DFT results

sodium perrhenate in No. 88
functional: HSE06@PBE
theoretical smallest direct gap: 5.182 eV

alpha-germanium telluride in No. 160, under biaxial strain of +2% in the (0001) plane, other dimensions fixed
functional: PBE0@PBE
theoretical smallest direct gap: 1.628 eV

6H-silicon carbide in No. 186, uniaxial [0001] strain of -1.5%
functional: PBE0@PBE
theoretical smallest direct gap: 4.809 eV
measured: unstrained SiC (cubic, F-43m): smallest direct gap 6.0 eV (300 K)

zinc-blende ZnO, +2.4% strain along [110], no Poisson relaxation
functional: GW (G0W0@PBE)
theoretical smallest direct gap: 1.706 eV
measured: unstrained ZnO (zinc blende, F-43m): band gap 3.27 eV

ordered In0.5Al0.5N in No. 156, under biaxial strain of -3.6% in the (10-10) plane, other dimensions fixed
functional: GGA-PBE
theoretical smallest direct gap: 1.176 eV
measured: In0.5Al0.5N (alloy, wurtzite, P63mc): optical gap 2.56 eV (film, sputtered on sapphire, degenerate n-type 10^20-10^21 cm-3, Burstein-Moss shifted)

zinc-blende ZnSe in F-43m
functional: GGA-PBE
theoretical smallest direct gap: 1.298 eV
measured: band gap 2.82 eV (zincblende, 0 K)

wurtzite boron phosphide in No. 186, uniaxial [0001] strain of +1%
functional: HSE06@PBE
theoretical smallest direct gap: 3.659 eV
measured: BP (F-43m): smallest direct gap 4.25 eV (film, photo- and electroreflectance)

2H-tin disulfide in No. 164, uniaxial [1-100] strain of -2.25%
functional: LDA
theoretical smallest direct gap: 1.657 eV
measured: unstrained SnS2 (CdI2 type (C6), P-3m1): smallest direct gap 2.88 eV (direct transition, optical absorption)

B2AsSb in R3m, +3% uniaxial strain along [0001]
functional: GGA-PBE
theoretical smallest direct gap: 1.537 eV

lithium hexafluoroarsenate in No. 148
functional: GW (G0W0@PBEsol)
theoretical smallest direct gap: 10.30 eV

zinc-blende beryllium sulfide, uniaxial [111] strain of -3%
functional: GW (G0W0@PBE)
theoretical smallest direct gap: 6.963 eV

ordered Sc0.5In0.25Al0.25N in No. 166
functional: GGA-PBE
theoretical smallest direct gap: 2.146 eV

CaMg2As2 in No. 164
functional: PBE+D4
theoretical smallest direct gap: 1.647 eV

half-Heusler VFeSb, pressure: 2 GPa
functional: GW (G0W0@PBE)
theoretical smallest direct gap: 0.986 eV

rock-salt strontium sulfide
functional: GW (G0W0@PBE)
theoretical smallest direct gap: 4.564 eV
measured: smallest direct gap 4.83 eV (NaCl type, single crystal, 2 K, direct gap at X point)

chalcopyrite AgGaSe2 in I-42d
functional: HSE06@PBE
theoretical smallest direct gap: 1.258 eV
measured: band gap 1.8 eV (chalcopyrite, 298 K, direct)

wurtzite CdSe in P63mc, at 2 GPa
functional: HSE06@PBE
theoretical smallest direct gap: 1.525 eV
measured: CdSe (P63mc) at ambient pressure: band gap 1.8 eV (295 K)

2H-ScCuO2 in P63/mmc
functional: HSE
theoretical smallest direct gap: 3.929 eV
measured: ScCuO2 (3-layer polytype, R-3m): optical gap 3.88 eV (powder, UV-vis absorption spectra)

fluorite CdF2 in Fm-3m, at 9 GPa
functional: PBE0@PBE
theoretical smallest direct gap: 6.608 eV
measured: CdF2 (Fm-3m) at ambient pressure: smallest direct gap 8.4 eV

AlB2P2As in I-4m2, +1.5% uniaxial strain along [001]
functional: GW (G0W0@PBE)
theoretical smallest direct gap: 1.504 eV

wurtzite ZnS in P63mc, +2% biaxial strain in the (0001) plane
functional: GGA-PBEsol
theoretical smallest direct gap: 2.056 eV
measured: unstrained ZnS (2H, P63mc): band gap 3.91 eV (2 K, gap at Gamma)

zinc telluride
functional: HSE06@PBE
theoretical smallest direct gap: 2.212 eV
measured: band gap 2.2 eV (sphalerite)

magnesium oxide
functional: GGA-PBEsol
theoretical smallest direct gap: 4.634 eV
measured: band gap 7.67 eV (rocksalt, direct)

lithium cyanamide in No. 139, pressure: 6 GPa
functional: PBE0
theoretical smallest direct gap: 5.819 eV

Al2GaN3 in P-3m1
functional: GW (G0W0@PBE)
theoretical smallest direct gap: 5.189 eV
measured: Al2GaN3 (alloy, P63mc): band gap 4.87 eV (film, optical transmittance and reflectance)

copper(I) oxide in No. 224, under biaxial strain of -1.5% in the (001) plane, other dimensions fixed
functional: SCAN
theoretical smallest direct gap: 0.874 eV
measured: unstrained Cu2O (cuprite, Pn-3m): band gap 2.1 eV

rock-salt BaTe in Fm-3m, -1% biaxial strain in the (110) plane
functional: GGA-PBEsol
theoretical smallest direct gap: 1.732 eV

HfPtSi in F-43m, -1.5% biaxial strain in the (111) plane
functional: PBE0@PBE
theoretical smallest direct gap: 3.308 eV

lithium fluoride, pressure: 3 GPa
functional: GW (G0W0@PBE)
theoretical smallest direct gap: 14.22 eV
measured: LiF (Fm-3m) at ambient pressure: band gap 14.2 eV (single crystal, direct)

BeTe in F-43m
functional: GW (G0W0@LDA)
theoretical smallest direct gap: 4.651 eV
measured: smallest direct gap 4.2 eV

Cs2PtC2 in No. 164
functional: GGA-PBEsol
theoretical smallest direct gap: 1.212 eV

w-boron nitride, biaxial ε∥ = -3.6%, (10-10) plane
functional: HSE06@PBE
theoretical smallest direct gap: 9.318 eV
measured: BN (hexagonal (h-BN), P63/mmc): smallest direct gap 6.4 eV (film, 300 K, photocurrent spectroscopy)